compound  symmetry  case  experiment  method  remark  result
PtSnS2Se2  No. 164  neutral S interstitial, calculated in a cell of 24 atoms  -  PBE+D3(BJ)  -  DOS within ~0.4 eV of EF 0.145 states/eV per atom
VTa2C3(001) slab  No. 71  4.6-Å-thick slab  -  DFT-PBE  -  vacuum work function 4.27 eV
Mo2SeTe3  No. 156  Bi dopant on a Te site (site 2 of 3), Bi doping level: 16.7%  -  rev-vdW-DF2  doubtful  total magnetic moment per cell 0.125 μ_B; largest local magnetic moment (spin contribution) 0.088 μ_B
ilmenite-type nickel titanate(0001) slab  -  13.8-Å-thick slab  -  DFT-PBE  -  electron affinity 6.79 eV
SnGeSb2  R3m  -  -  DFT (LDA)  -  V/N 31.3 Å³/atom
Al4CdZnO8  No. 216  -  -  DFT-PBE  -  aggregate compressional wave velocity VP 7.761 km/s; transverse elastic wave velocity in the polycrystal 4.081 km/s; θD from elastic constants 623.5 K
GeSi2  I-4m2  (100) surface, 7.9 Å film, hydrogen-capped  -  DFT-HSE06  -  calculated Eg^dir 1.933 eV
Fe4SeS3  -  two-dimensional (2D) nanosheet  -  DFT-PBEsol  doubtful  vacuum work function 4.60 eV
Si (silicon)  No. 12  substitutional Ga atom (site 2 of 4), Ga doping level: 6.25%  -  DFT (LDA)  -  calculated gap between the highest occupied and lowest unoccupied levels 0.000 eV
FeSb2 (iron diantimonide)  No. 58  -  a = 5.833, b = 6.538, c = 3.197 Å (diffraction, on the paper's own axes), density = 8.27 g/cm³ (marcasite, from X-ray cell)  DFT-PBEsol  -  lattice parameter a 5.773 angstrom; unit-cell parameter b 6.430 angstrom; c 3.118 angstrom; ρ 8.591 g/cc; mean NN distance 2.526 angstrom; closest atom–atom distance 2.526 angstrom
WMoS4  P-3m1  neutral S vacancy (site 3 of 4), 48-atom cell, from the pure elements  -  DFT (LDA)  doubtful: it includes the strain energy of another functional's geometry  formation energy 3.42 eV
TiZrHfGeO8  No. 82  neutral F interstitial defect, calculated in a cell of 24 atoms  -  DFT-PBE  -  total magnetic moment per cell 1 μ_B; largest local magnetic moment (spin contribution) 0.153 μ_B
LiGaS2 (lithium thiogallate)  No. 160  Br dopant on a S site (next to 3 Ga and 1 Li), Br doping level: 25%  -  PBE+D4  doubtful: the moment doesn't fit the electron count, so bands are partly filled on this k-mesh  total magnetic moment per cell 0.791 μ_B; largest local magnetic moment (spin contribution) 0.370 μ_B
InOF (indium oxyfluoride)  No. 70  -  a = 7.039, b = 8.356, c = 10.186 Å (diffraction, on the paper's own axes)  DFT-PBE  -  lattice parameter a 7.169 angstrom; unit-cell parameter b 8.514 angstrom; c 10.37 angstrom
CsCl-type nickel monoaluminide(110) slab  -  18.2-Å-thick slab  work function = 4.81 eV (CsCl structure (B2), (110) face, photoemission low-energy cutoff)  DFT-PBEsol  -  vacuum work function 4.83 eV
Ga3In2Sb5  No. 44  -  -  MACE-MPA-0 (machine-learned potential)  -  formation energy -0.14 eV/atom